Relaxed structures from a DFT study of Rh on Zr's site in Pb2ZrTiO6 (R3m)

They can include metastable forms and reference structures, such as a clean host or a free molecule. Learned potentials proposed many of the starting structures, and made any amorphous part.

A periodic cell (O36Pb12RhTi6Zr5, charge +3, atomic moments summing to 1.8 μB), relaxed in r2SCAN:
60
Lattice="5.7339 -6.621 -4.7477 -2.867 8.2762 -4.7477 5.7339 6.621 4.7477" pbc="T T T"
O 4.446 2.442 -7.751
O 1.64 2.534 -7.61
Ti 2.773 1.619 -6.19
O 5.665 -1.662 -5.255
O 4.305 0.88 -5.33
O 2.881 3.332 -5.305
O 7.145 5.722 -5.303
O 4.35 5.801 -5.271
O 1.493 5.896 -5.286
Pb 5.684 3.35 -4.858
Pb 3.061 -1.632 -4.804
Zr 5.875 0.006 -3.864
Zr 2.841 4.967 -3.86
Zr 8.63 5.028 -3.901
O 1.399 9.102 -3.065
O 4.25 -0.726 -2.859
O 2.893 6.778 -2.857
O 8.638 6.784 -2.879
O 3.047 -3.175 -2.815
O 7.321 -0.946 -2.844
O 5.69 1.786 -2.832
O 1.323 4.078 -2.815
O 4.397 4.173 -2.848
O 7.096 4.158 -2.774
O 4.189 9.123 -2.795
Pb 3.092 1.516 -2.544
Pb 8.845 1.808 -2.478
Pb 5.683 6.418 -2.487
Pb -0.012 6.889 -2.461
Pb 2.626 11.448 -2.454
Pb 5.698 -3.329 -2.449
Ti 2.849 -1.718 -1.52
Ti 5.873 3.303 -1.541
Ti 0.043 3.377 -1.493
Ti 8.589 -1.549 -1.42
Ti 2.984 8.224 -1.434
O 2.843 0.099 -0.558
O 1.392 7.508 -0.618
O 2.815 9.931 -0.553
O 8.655 -0.007 -0.458
O 4.219 2.462 -0.536
O 7.162 2.517 -0.477
O 10.04 2.486 -0.53
O 5.629 4.961 -0.542
O 7.171 7.456 -0.493
O 4.372 12.392 -0.507
O 1.439 2.474 -0.416
O 4.268 7.446 -0.44
Pb 5.716 -0.038 -0.063
Pb 3.041 4.829 -0.06
Pb 0.035 0.153 -0.036
Pb 5.731 9.897 0.008
Rh 2.882 1.646 0.679
Zr 8.595 1.671 0.927
Zr 5.789 6.538 0.947
O 3.015 3.195 1.755
O 4.266 5.591 1.918
O 7.313 5.727 1.933
O 4.331 10.635 1.921
O 5.661 8.311 1.956

A periodic cell (O36Pb12RhTi6Zr5, charge -3, atomic moments summing to 2 μB), relaxed in r2SCAN with forces of up to 0.18 eV/Å left:
60
Lattice="5.7339 -6.621 -4.7477 -2.867 8.2762 -4.7477 5.7339 6.621 4.7477" pbc="T T T"
O 4.034 2.531 -7.54
Ti 2.883 1.659 -6.232
O 5.767 -1.658 -5.253
O 4.361 0.889 -5.305
O 2.802 3.309 -5.274
O 4.291 5.792 -5.255
O 7.157 5.771 -5.296
O 1.369 5.803 -5.211
Pb 0.049 3.327 -4.764
Pb 5.813 3.341 -4.792
Zr 5.694 -0.025 -3.882
Zr 2.872 4.978 -3.867
Zr 8.647 5.015 -3.864
O 4.162 -0.853 -2.858
O 5.879 1.765 -2.919
O 4.409 4.047 -2.909
O 1.369 4.075 -2.852
O 7.112 4.13 -2.899
O 4.187 9.072 -2.885
O 7.241 -0.77 -2.821
O 2.921 6.663 -2.805
O 8.672 6.735 -2.85
O 7.123 8.968 -2.769
O 1.546 8.873 -2.747
Pb 6.034 -3.478 -2.515
Pb 8.407 1.571 -2.481
Pb 0.136 6.906 -2.493
Pb 5.75 6.72 -2.432
Pb 2.803 1.694 -2.318
Ti 2.912 -1.715 -1.531
Ti 8.597 -1.664 -1.479
Ti 5.738 3.34 -1.543
Ti -0.061 3.355 -1.501
Ti 2.863 8.304 -1.479
O 4.41 2.449 -0.663
O 2.704 -0.106 -0.634
O 8.55 0.035 -0.573
O 1.37 2.507 -0.62
O 7.212 2.518 -0.589
O 5.736 4.967 -0.581
O 4.383 7.477 -0.586
O 4.262 12.334 -0.622
O 10.058 2.484 -0.507
O 1.484 7.397 -0.507
O 7.21 7.358 -0.532
O 2.853 9.92 -0.511
Pb 0.253 0.15 -0.043
Pb 5.617 0.115 0.039
Pb 2.776 4.804 0.029
Pb 8.485 4.943 -0.031
Rh 2.921 1.666 0.81
Zr 8.632 1.627 0.859
Zr 5.688 6.631 0.864
O 7.159 5.623 1.836
O 8.555 3.391 1.852
O 4.22 5.699 1.898
O 5.768 8.356 1.887
O 4.406 10.698 1.87
O 2.673 3.527 1.98
Pb 5.74 3.381 2.288

A periodic cell (O36Pb12RhTi6Zr5, charge +2, atomic moments summing to 2.7 μB), relaxed in r2SCAN with forces of up to 0.21 eV/Å left:
60
Lattice="5.7339 -6.621 -4.7477 -2.867 8.2762 -4.7477 5.7339 6.621 4.7477" pbc="T T T"
O 4.379 2.426 -7.82
Ti 2.756 1.614 -6.219
O 4.307 0.863 -5.372
O 5.744 -1.677 -5.319
O 2.887 3.317 -5.34
O 7.096 5.745 -5.333
O 1.447 5.834 -5.34
O 4.3 5.782 -5.345
Pb 5.706 3.333 -4.858
Zr 8.603 5.022 -3.968
Zr 5.713 0.015 -3.906
Zr 2.836 4.964 -3.902
O 1.364 9.15 -3.037
O 7.233 -0.96 -2.908
O 4.206 -0.831 -2.893
O 5.776 1.781 -2.869
O 1.339 4.061 -2.885
O 7.099 4.141 -2.86
O 4.419 4.183 -2.864
O 2.815 6.778 -2.911
O 8.562 6.765 -2.891
O 4.116 9.13 -2.872
O 7.305 9.13 -2.88
Pb 2.67 1.524 -2.571
Pb 5.77 -3.306 -2.469
Pb 8.538 1.861 -2.489
Pb 5.762 6.375 -2.525
Pb -0.01 6.847 -2.506
Ti 2.843 -1.742 -1.565
Ti -0.087 3.376 -1.562
Ti 8.561 -1.541 -1.472
Ti 5.697 3.27 -1.526
Ti 2.951 8.212 -1.478
O 2.926 0.102 -0.576
O 1.47 2.421 -0.554
O 7.175 2.519 -0.57
O 10.034 2.476 -0.564
O 5.766 4.977 -0.576
O 1.408 7.476 -0.627
O 2.798 9.931 -0.594
O 8.576 0.004 -0.522
O 4.283 2.505 -0.499
O 4.279 7.457 -0.514
O 7.172 7.467 -0.501
O 4.344 12.462 -0.509
Pb 5.639 -0.028 -0.113
Pb -0.021 0.104 -0.077
Pb 2.759 4.886 -0.103
Pb 8.559 4.96 -0.081
Pb 5.738 9.895 -0.048
Rh 2.841 1.641 0.657
Zr 8.562 1.653 0.894
Zr 5.652 6.535 0.896
O 2.84 3.211 1.708
O 8.59 3.444 1.879
O 4.171 5.609 1.874
O 7.274 5.835 1.907
O 5.779 8.329 1.877
O 4.325 10.629 1.877
Pb 5.483 3.133 2.206

A periodic cell (O78Pb26RhTi13Zr12, charge +2, atomic moments summing to 2.7 μB), relaxed in r2SCAN:
130
Lattice="11.4679 -3.3105 4.7477 8.6009 1.6552 -9.4954 2.867 8.2762 9.4954" pbc="T T T"
O 9.965 2.414 -7.604
Ti 8.612 1.671 -6.24
O 10.003 0.79 -5.302
O 12.902 0.841 -5.271
O 7.141 0.856 -5.335
O 15.783 0.861 -5.344
O 8.611 3.314 -5.319
Pb 11.428 3.338 -4.766
Zr 17.206 0.043 -3.902
Zr 8.584 4.97 -3.857
Zr 11.463 -0.006 -3.85
O 12.999 -0.881 -2.866
O 15.722 -0.911 -2.877
O 18.702 -0.908 -2.896
O 5.713 1.76 -2.856
O 11.428 1.751 -2.852
O 17.181 1.761 -2.856
O 7.082 4.072 -2.855
O 10.129 4.109 -2.87
O 12.819 4.065 -2.865
Pb 8.575 1.638 -2.458
Pb 14.364 1.688 -2.418
Pb 11.441 6.621 -2.43
Ti 14.317 -1.636 -1.482
Ti 5.692 3.338 -1.512
Ti 11.478 3.305 -1.509
Ti 17.197 3.318 -1.498
O 2.899 0.002 -0.551
O 14.34 0.014 -0.559
O 8.636 0.074 -0.56
O 7.225 2.436 -0.559
O 4.314 2.467 -0.559
O 9.976 2.487 -0.562
O 12.885 2.476 -0.556
O 18.633 2.484 -0.565
O 11.473 4.963 -0.577
O 17.209 4.984 -0.564
O 10.03 7.45 -0.56
O 12.889 7.464 -0.553
O 15.755 2.489 -0.55
Pb 5.767 0.001 -0.075
Pb 11.431 0.012 -0.067
Pb 8.57 4.917 -0.073
Pb 17.197 0.026 -0.039
Pb 14.338 4.957 -0.023
Pb 11.473 9.879 -0.018
Rh 8.602 1.655 0.705
Zr 2.901 1.627 0.918
Zr 14.314 1.649 0.907
Zr 11.414 6.578 0.882
Zr 17.201 6.648 0.895
O 7.265 0.842 1.713
O 10 0.906 1.702
O 8.591 3.235 1.705
O 5.813 -1.494 1.864
O 11.385 -1.491 1.862
O 4.5 0.83 1.873
O 12.736 0.811 1.871
O 15.845 0.776 1.92
O 2.873 3.402 1.883
O 14.325 3.423 1.876
O 20.069 3.412 1.882
O 7.255 5.637 1.871
O 9.926 5.632 1.864
O 18.704 5.73 1.88
O 13.005 5.808 1.882
O 15.694 5.763 1.892
O 11.488 8.346 1.879
Pb 14.437 -1.774 2.305
Pb 8.584 -1.591 2.296
Pb 11.374 3.237 2.307
Pb 5.761 3.287 2.305
Pb 17.207 3.386 2.321
Pb 14.177 8.125 2.281
Pb 8.583 8.49 2.278
Ti 11.557 -0.057 3.294
Ti 5.646 -0.045 3.293
Ti 14.315 4.934 3.263
Ti 20.069 4.984 3.25
Ti 8.588 5.056 3.292
O 10.016 -0.781 4.144
O 9.994 4.082 4.144
O 12.902 -0.842 4.224
O 11.439 1.649 4.159
O 17.216 1.638 4.199
O 5.787 1.654 4.158
O 4.303 4.128 4.171
O 7.182 4.108 4.163
O 12.875 4.143 4.171
O 15.765 4.131 4.194
O 18.628 4.14 4.19
O 8.607 6.607 4.227
O 14.312 6.617 4.188
O 20.062 6.634 4.163
Pb 8.577 1.677 4.663
Pb 14.345 1.659 4.746
Pb 5.691 6.644 4.738
Pb 11.502 6.645 4.713
Pb 17.206 6.577 4.732
Zr 5.733 3.31 5.617
Zr 11.444 3.307 5.615
Zr 17.223 3.294 5.647
Zr 8.611 8.291 5.627
O 9.938 2.436 6.631
O 12.966 2.431 6.621
O 15.672 2.445 6.628
O 7.247 2.452 6.641
O 17.202 5.047 6.643
O 5.731 5.08 6.618
O 11.424 5.077 6.637
O 4.379 7.446 6.644
O 12.824 7.379 6.634
O 7.064 7.456 6.634
O 10.153 7.468 6.637
Pb 11.473 0.035 7.069
Pb 8.577 4.921 7.069
Pb 14.371 4.948 7.068
Ti 14.335 1.657 8.008
Ti 5.722 6.603 8.014
Ti 11.464 6.58 7.968
O 12.9 0.833 8.931
O 14.351 3.32 8.942
O 7.169 5.803 8.932
O 10.027 5.834 8.928
O 12.89 5.801 8.929
O 15.758 5.812 8.942
O 18.638 5.812 8.929
Pb 11.456 3.299 9.47
Zr 14.31 4.989 10.39
O 12.809 4.091 11.381

A periodic cell (O36Pb12RhTi6Zr5, charge +2, atomic moments summing to 2.8 μB), relaxed in r2SCAN with forces of up to 0.13 eV/Å left:
60
Lattice="5.7339 -6.621 -4.7477 -2.867 8.2762 -4.7477 5.7339 6.621 4.7477" pbc="T T T"
O 4.254 2.307 -7.662
Ti 2.886 1.636 -6.217
O 5.661 -1.714 -5.264
Pb 6.006 3.445 -5.334
O 4.291 5.744 -5.3
O 7.052 5.67 -5.285
O 4.18 0.742 -5.199
O 2.787 3.236 -5.244
O 1.344 5.695 -5.215
Pb 0.23 3.472 -4.995
Pb 3.115 -1.595 -4.923
Zr 8.677 4.982 -3.963
Zr 5.835 0.044 -3.9
Zr 2.966 5.021 -3.909
O 1.236 9.057 -2.921
O 4.252 -1.002 -2.839
O 7.199 -1.013 -2.816
O 1.343 3.983 -2.837
O 7.097 4.036 -2.809
O 8.453 6.636 -2.815
O 2.692 6.671 -2.755
O 4.157 8.988 -2.837
O 7.177 8.982 -2.846
O 4.238 3.984 -2.696
Pb 5.861 -3.134 -2.576
O 5.55 1.616 -2.633
Pb 3.077 1.81 -2.596
Pb 8.889 1.793 -2.594
Pb 0.203 6.768 -2.586
Pb 6.008 6.757 -2.604
Ti 5.868 3.372 -1.659
Ti 0.038 3.353 -1.573
Ti 2.917 -1.624 -1.535
Ti 8.615 -1.543 -1.504
Ti 3.002 8.212 -1.487
O 1.333 7.515 -0.56
O 2.728 9.881 -0.555
O 2.841 -0.008 -0.481
O 8.63 -0.045 -0.514
O 9.946 2.509 -0.523
O 5.604 4.882 -0.497
O 7.119 7.435 -0.545
O 4.28 12.411 -0.532
O 1.324 2.347 -0.404
O 4.05 2.412 -0.378
O 6.981 2.399 -0.427
O 4.203 7.399 -0.426
Pb 5.692 0.303 -0.186
Pb 3.15 4.854 -0.209
Pb 0.036 0.126 -0.13
Rh 2.75 1.591 0.758
Zr 8.6 1.705 0.853
Zr 5.807 6.598 0.866
O 2.663 3.068 1.902
O 4.209 5.563 1.878
O 7.216 5.662 1.946
O 4.322 10.613 1.925
O 8.498 3.326 2.019
O 5.581 8.224 2.045
Pb 5.92 3.431 2.149

A periodic cell (O36Pb12RhTi6Zr5, charge +2, atomic moments summing to 2.8 μB), relaxed in r2SCAN with forces of up to 0.11 eV/Å left:
60
Lattice="5.7339 -6.621 -4.7477 -2.867 8.2762 -4.7477 5.7339 6.621 4.7477" pbc="T T T"
O 4.307 2.241 -7.612
Ti 2.911 1.654 -6.239
O 5.624 -1.65 -5.311
O 2.766 3.312 -5.309
O 4.244 5.82 -5.282
Pb 5.975 3.442 -5.236
O 4.137 0.814 -5.078
Pb 0.269 3.434 -5.059
O 6.991 5.74 -5.121
O 1.261 5.788 -5.054
Pb 3.124 -1.543 -5.045
Zr 8.692 4.997 -3.953
Zr 5.838 0.035 -3.898
Zr 2.974 5.008 -3.901
O 1.311 8.977 -3.06
O 7.234 -1.067 -2.889
O 4.264 -1.02 -2.793
O 1.401 3.923 -2.772
O 4.315 3.957 -2.774
O 7.161 3.953 -2.751
O 4.203 8.932 -2.797
O 7.19 8.943 -2.844
Pb 5.986 -3.209 -2.658
Pb 3.115 1.756 -2.596
Pb 8.892 1.787 -2.591
O 8.479 6.538 -2.625
O 2.732 6.609 -2.649
Pb 0.24 6.755 -2.627
Pb 6.026 6.756 -2.619
O 5.584 1.561 -2.544
Ti 2.959 -1.685 -1.573
Ti 0.053 3.361 -1.578
Ti 5.872 3.366 -1.623
Ti 8.631 -1.55 -1.479
Ti 3.007 8.229 -1.465
O 8.539 0.009 -0.553
O 2.715 0.114 -0.57
O 2.704 9.941 -0.6
O 9.88 2.607 -0.491
O 5.602 4.934 -0.531
O 7.085 7.532 -0.491
O 1.304 7.579 -0.54
O 4.203 12.545 -0.488
O 3.984 2.523 -0.363
Pb 0.221 0.099 -0.3
O 6.924 2.434 -0.297
O 4.165 7.465 -0.309
Pb 5.8 0.243 -0.193
O 1.245 2.447 -0.217
Pb 3.122 4.899 -0.219
Rh 2.775 1.592 0.776
Zr 8.65 1.692 0.857
Zr 5.824 6.601 0.86
O 4.238 5.52 1.923
O 7.218 5.614 1.912
O 4.369 10.571 1.878
O 2.714 2.994 2.059
Pb 5.917 3.412 2.113
O 8.51 3.247 2.183
O 5.618 8.15 2.201

A periodic cell (O78Pb26RhTi13Zr12, charge +2, atomic moments summing to 2.7 μB), relaxed in r2SCAN:
130
Lattice="11.4679 -3.3105 4.7477 8.6009 1.6552 -9.4954 2.867 8.2762 9.4954" pbc="T T T"
O 9.994 2.257 -7.57
Ti 8.661 1.667 -6.232
O 7.079 0.892 -5.286
O 12.805 0.898 -5.259
O 8.579 3.281 -5.294
O 9.907 0.711 -5.191
O 15.647 0.764 -5.204
Pb 11.663 3.516 -5.066
Zr 17.246 0.037 -3.896
Zr 8.664 4.945 -3.853
Zr 11.496 0.023 -3.83
O 12.961 -0.956 -2.86
O 18.694 -0.95 -2.872
O 15.72 -1.021 -2.835
O 7.103 3.943 -2.813
O 10.066 3.991 -2.776
O 12.863 3.955 -2.826
O 5.584 1.638 -2.682
O 17.051 1.615 -2.674
O 11.269 1.604 -2.612
Pb 8.778 1.722 -2.484
Pb 14.595 1.763 -2.507
Pb 11.651 6.784 -2.524
Ti 11.601 3.345 -1.607
Ti 14.384 -1.637 -1.466
Ti 5.766 3.328 -1.505
Ti 17.269 3.336 -1.515
O 2.851 -0.019 -0.557
O 8.554 0.057 -0.559
O 17.207 4.958 -0.552
O 14.313 -0.023 -0.531
O 4.201 2.564 -0.504
O 15.665 2.558 -0.502
O 11.402 4.902 -0.536
O 12.802 7.511 -0.537
O 7.032 2.371 -0.36
O 12.728 2.385 -0.418
O 18.495 2.389 -0.416
O 9.761 2.523 -0.431
O 9.912 7.355 -0.449
Pb 17.358 0.144 -0.163
Pb 8.832 4.914 -0.167
Pb 5.889 0.033 -0.115
Pb 11.567 0.149 -0.14
Pb 14.489 4.981 -0.059
Rh 8.552 1.602 0.763
Zr 2.937 1.623 0.883
Zr 14.365 1.656 0.885
Zr 11.503 6.568 0.873
O 9.945 0.782 1.701
O 7.22 0.621 1.808
O 12.776 0.691 1.922
O 15.824 0.713 1.926
O 4.425 0.756 1.9
O 8.438 3.075 1.903
O 9.973 5.525 1.896
O 7.255 5.568 1.888
O 15.724 5.62 1.928
O 13 5.725 1.896
O 18.724 5.693 1.884
O 11.284 -1.584 2.011
O 14.198 3.324 2.003
O 19.921 3.31 1.992
O 11.327 8.266 1.964
O 2.724 3.219 2.113
Pb 14.582 -1.603 2.238
Pb 8.725 -1.494 2.238
Pb 11.614 3.326 2.24
Pb 5.953 3.363 2.185
Pb 17.416 3.4 2.233
Pb 8.804 8.475 2.21
Pb 14.44 8.248 2.279
Ti 11.572 -0.051 3.301
Ti 5.693 -0.043 3.303
Ti 14.379 4.952 3.274
Ti 20.122 4.979 3.272
Ti 8.646 5.059 3.281
O 9.906 -0.692 4.184
O 5.667 1.634 4.181
O 11.375 1.65 4.153
O 17.174 1.629 4.199
O 7.131 4.129 4.179
O 12.812 4.189 4.218
O 18.544 4.216 4.231
O 8.62 6.591 4.221
O 14.329 6.603 4.206
O 20.083 6.602 4.2
O 4.168 4.046 4.319
O 9.904 4.019 4.27
O 15.638 4.031 4.331
O 12.776 -0.864 4.365
Pb 8.796 1.773 4.528
Pb 14.518 1.737 4.606
Pb 17.314 6.615 4.71
Pb 5.78 6.73 4.71
Pb 11.601 6.695 4.652
Zr 5.83 3.334 5.595
Zr 11.512 3.321 5.623
Zr 17.295 3.285 5.636
Zr 8.652 8.306 5.631
O 9.973 2.29 6.648
O 12.964 2.319 6.619
O 15.723 2.253 6.649
O 7.226 2.352 6.65
O 4.352 7.355 6.617
O 10.111 7.356 6.631
O 17.07 4.944 6.748
O 5.617 4.99 6.711
O 7.105 7.288 6.665
O 12.837 7.268 6.663
O 11.336 4.972 6.776
Pb 11.7 0.108 6.986
Pb 8.753 5.068 7.029
Pb 14.57 5.06 6.982
Ti 14.395 1.697 7.984
Ti 5.789 6.619 8.014
Ti 11.511 6.588 7.982
O 14.337 3.301 8.935
O 12.821 0.886 9
O 7.046 5.704 9.045
O 9.926 5.905 8.968
O 15.679 5.855 8.972
O 12.754 5.743 9.075
O 18.5 5.713 9.079
Pb 11.584 3.3 9.458
Pb 2.983 8.213 9.459
Zr 8.647 4.977 10.395
Zr 14.342 5.028 10.383
O 12.869 3.928 11.408
O 8.482 6.658 11.491

A periodic cell (O36Pb12RhTi6Zr5, charge +5), relaxed in r2SCAN with forces of up to 0.14 eV/Å left:
60
Lattice="5.7339 -6.621 -4.7477 -2.867 8.2762 -4.7477 5.7339 6.621 4.7477" pbc="T T T"
O 4.482 2.13 -7.812
O 1.779 2.943 -7.624
Pb 2.903 4.931 -7.087
Ti 2.829 1.572 -6.178
O 3.127 3.316 -5.377
O 4.203 5.875 -5.402
O 5.99 -1.704 -5.349
O 4.178 0.66 -5.255
O 1.369 5.567 -5.339
O 7.025 5.564 -5.317
Pb 5.721 3.33 -5
Pb 2.974 -1.675 -4.868
Zr 5.836 -0.024 -3.86
Zr 8.602 5.022 -3.929
Zr 2.876 4.929 -3.831
O 4.581 -1.434 -2.912
O 7.442 -0.736 -2.853
O 1.525 3.741 -2.867
O 4.483 4.226 -2.851
O 2.633 6.722 -2.855
O 8.315 6.799 -2.87
O 1.415 9.359 -2.934
O 1.799 -0.567 -2.841
O 7.189 3.93 -2.794
O -1.262 4.257 -2.828
O 4.286 8.942 -2.766
O 5.431 1.621 -2.708
Pb 8.691 1.726 -2.553
Pb 5.707 6.527 -2.474
Pb 0.085 6.74 -2.483
Pb 2.914 1.661 -2.394
Ti 5.858 3.34 -1.587
Ti -0.085 3.362 -1.571
Ti 2.819 -1.771 -1.525
Ti 8.624 -1.545 -1.441
Ti 2.951 8.218 -1.43
O 3.241 0.076 -0.584
O 1.349 2.062 -0.581
O 1.315 7.614 -0.564
O 7.033 2.35 -0.488
O 9.949 2.664 -0.544
O 5.861 4.946 -0.544
O 4.164 7.264 -0.466
O 7.072 7.628 -0.529
O 2.998 9.908 -0.499
O 4.259 12.65 -0.461
O 8.827 -0.036 -0.433
O 3.966 2.685 -0.449
Pb 5.642 0.033 -0.09
Pb 2.906 4.875 -0.075
Pb 5.743 9.862 -0.102
Pb -0.017 0.115 -0.049
Rh 2.776 1.602 0.691
Zr 8.526 1.702 0.891
Zr 5.78 6.537 0.941
O 2.271 3.15 1.739
O 8.256 3.435 1.944
O 4.341 5.393 1.901
O 5.454 8.297 1.893
Pb 5.579 3.122 2.192

A periodic cell (O78Pb26RhTi13Zr12, charge +5), relaxed in r2SCAN:
130
Lattice="11.4679 -3.3105 4.7477 8.6009 1.6552 -9.4954 2.867 8.2762 9.4954" pbc="T T T"
O 10.079 2.261 -7.606
Ti 8.607 1.661 -6.261
O 7.061 1.016 -5.351
O 9.923 0.625 -5.33
O 15.7 0.752 -5.307
O 8.816 3.296 -5.327
O 12.821 1.021 -5.186
Pb 11.383 3.382 -4.892
Zr 11.444 -0.039 -3.851
Zr 17.238 0.048 -3.894
Zr 8.616 4.948 -3.86
O 15.802 -1.01 -2.859
O 18.811 -0.759 -2.895
O 5.437 1.791 -2.882
O 12.9 3.801 -2.859
O 10.284 4.328 -2.88
O 13.052 -0.694 -2.804
O 7.539 -0.272 -2.829
O 10.813 1.7 -2.833
O 17.043 1.747 -2.805
O 7.446 3.554 -2.814
Pb 14.452 1.654 -2.458
Pb 11.401 6.709 -2.49
Pb 8.605 1.659 -2.305
Ti 5.624 3.335 -1.559
Ti 11.531 3.39 -1.558
Ti 14.318 -1.635 -1.474
Ti 17.22 3.304 -1.468
O 3.034 0.006 -0.555
O 8.994 0.147 -0.565
O 7.115 2.077 -0.57
O 12.718 2.26 -0.565
O 9.731 2.745 -0.573
O 6.04 4.893 -0.557
O 9.944 7.296 -0.551
O 14.555 -0.014 -0.506
O 18.529 2.344 -0.471
O 4.268 2.639 -0.53
O 15.666 2.636 -0.536
O 11.634 4.905 -0.528
O 12.841 7.563 -0.53
Pb 17.174 -0.034 -0.167
Pb 8.566 4.929 -0.055
Pb 5.793 -0.008 -0.047
Pb 11.454 0.051 -0.048
Pb 14.379 4.988 -0.027
Rh 8.61 1.659 0.687
Zr 2.917 1.633 0.91
Zr 14.324 1.662 0.889
Zr 11.428 6.58 0.883
O 7.433 0.562 1.68
O 10.149 1.183 1.686
O 8.242 3.23 1.679
O 11.22 -1.486 1.873
O 12.853 0.684 1.907
O 4.589 0.979 1.889
O 16.031 1.005 1.914
O 2.68 3.384 1.917
O 14.161 3.42 1.89
O 19.882 3.359 1.919
O 10.019 5.478 1.89
O 15.793 5.631 1.913
O 7.349 5.825 1.92
O 13.065 5.93 1.922
O 18.81 5.878 1.878
O 11.316 8.338 1.873
Pb 8.574 8.442 2.248
Pb 14.387 -1.813 2.254
Pb 8.576 -1.574 2.299
Pb 5.815 3.303 2.3
Pb 11.424 3.257 2.301
Pb 17.177 3.443 2.274
Pb 14.208 8.18 2.253
Ti 5.634 -0.032 3.334
Ti 11.56 -0.043 3.309
Ti 14.324 4.949 3.277
Ti 20.054 4.985 3.26
Ti 8.615 5.067 3.328
O 9.942 -0.648 4.142
O 5.938 1.667 4.157
O 11.583 1.654 4.204
O 4.213 4.005 4.215
O 9.927 3.953 4.158
O 15.688 3.98 4.208
O 7.118 4.237 4.195
O 12.818 4.286 4.217
O 18.552 4.303 4.216
O 14.461 6.613 4.226
O 20.203 6.626 4.182
O 12.819 -0.942 4.257
O 8.811 6.592 4.304
Pb 8.596 1.681 4.645
Pb 11.559 6.664 4.598
Pb 14.303 1.679 4.735
Pb 5.721 6.62 4.729
Pb 17.234 6.612 4.72
Zr 5.73 3.289 5.623
Zr 11.431 3.319 5.635
Zr 17.234 3.288 5.636
Zr 8.605 8.33 5.624
O 15.767 2.282 6.64
O 13.033 2.58 6.639
O 17.044 5.048 6.645
O 5.626 5.054 6.642
O 11.173 5.138 6.644
O 12.94 7.14 6.626
O 4.454 7.556 6.643
O 10.023 2.319 6.682
O 7.313 2.578 6.66
O 7.191 7.325 6.657
Pb 11.535 0.034 7.036
Pb 8.497 4.866 7.037
Pb 14.428 4.936 7.014
Ti 11.512 6.524 7.934
Ti 14.353 1.667 8.012
Ti 5.729 6.59 8.027
O 18.582 5.682 8.94
O 9.95 6.104 8.937
O 12.836 0.936 8.959
O 8.754 3.336 8.961
O 14.481 3.315 8.955
O 7.084 5.675 8.975
O 12.779 5.669 8.964
O 15.701 5.943 8.965
Pb 11.457 3.255 9.46
Pb 2.887 8.227 9.452
Zr 8.618 5.016 10.387
Zr 14.31 4.993 10.387
O 12.917 3.909 11.391
O 8.502 6.775 11.417

A periodic cell (O36Pb12RhTi6Zr5, charge +5), relaxed in r2SCAN with forces of up to 0.18 eV/Å left:
60
Lattice="5.7339 -6.621 -4.7477 -2.867 8.2762 -4.7477 5.7339 6.621 4.7477" pbc="T T T"
O 4.421 2.143 -7.824
O 1.658 2.69 -7.571
Ti 2.802 1.626 -6.138
O 4.214 0.746 -5.29
O 3.043 3.331 -5.284
O 7.052 5.605 -5.304
O 1.376 5.72 -5.262
O 5.925 -1.736 -5.243
O 4.282 5.948 -5.244
Pb 5.729 3.224 -4.907
Pb 2.921 -1.655 -4.819
Pb 0.078 3.234 -4.782
Pb 8.491 8.283 -4.605
Zr 8.62 4.954 -3.953
Zr 5.793 0 -3.865
Zr 2.879 4.935 -3.781
O 2.593 6.828 -2.89
O 8.321 6.771 -2.881
O 4.315 -0.953 -2.83
O 1.612 -0.674 -2.793
O 7.375 -0.728 -2.795
O 5.583 1.767 -2.836
O 1.42 3.897 -2.807
O 7.17 4.01 -2.817
O 4.198 8.967 -2.83
O 4.414 4.236 -2.684
Pb 2.864 1.446 -2.603
Pb 8.649 1.663 -2.489
Pb 5.754 6.482 -2.489
Pb 0.04 6.601 -2.502
Pb 5.735 -3.347 -2.408
Ti -0.155 3.349 -1.555
Ti 5.909 3.353 -1.602
Ti 2.91 -1.659 -1.484
Ti 8.645 -1.594 -1.398
Ti 3.015 8.185 -1.424
O 1.136 1.838 -0.563
O 1.327 7.653 -0.619
O 2.963 9.923 -0.556
O 3.178 0.071 -0.548
O 7.095 2.338 -0.523
O 9.914 2.657 -0.508
O 5.958 4.961 -0.528
O 4.216 7.258 -0.484
O 9.024 -0.02 -0.446
O 7.11 7.634 -0.434
O 4.193 12.766 -0.45
Pb 5.721 -0.141 -0.208
O 4.237 2.611 -0.239
Pb 2.812 4.907 -0.011
Rh 2.625 1.611 0.602
Zr 8.53 1.702 0.941
O 4.571 1.787 0.919
Zr 5.715 6.547 0.938
O 2.29 3.167 1.648
O 4.28 5.447 1.902
O 5.463 8.352 1.878
O 8.442 3.448 1.98
O 4.409 10.856 1.956
Pb 5.842 3.443 2.291
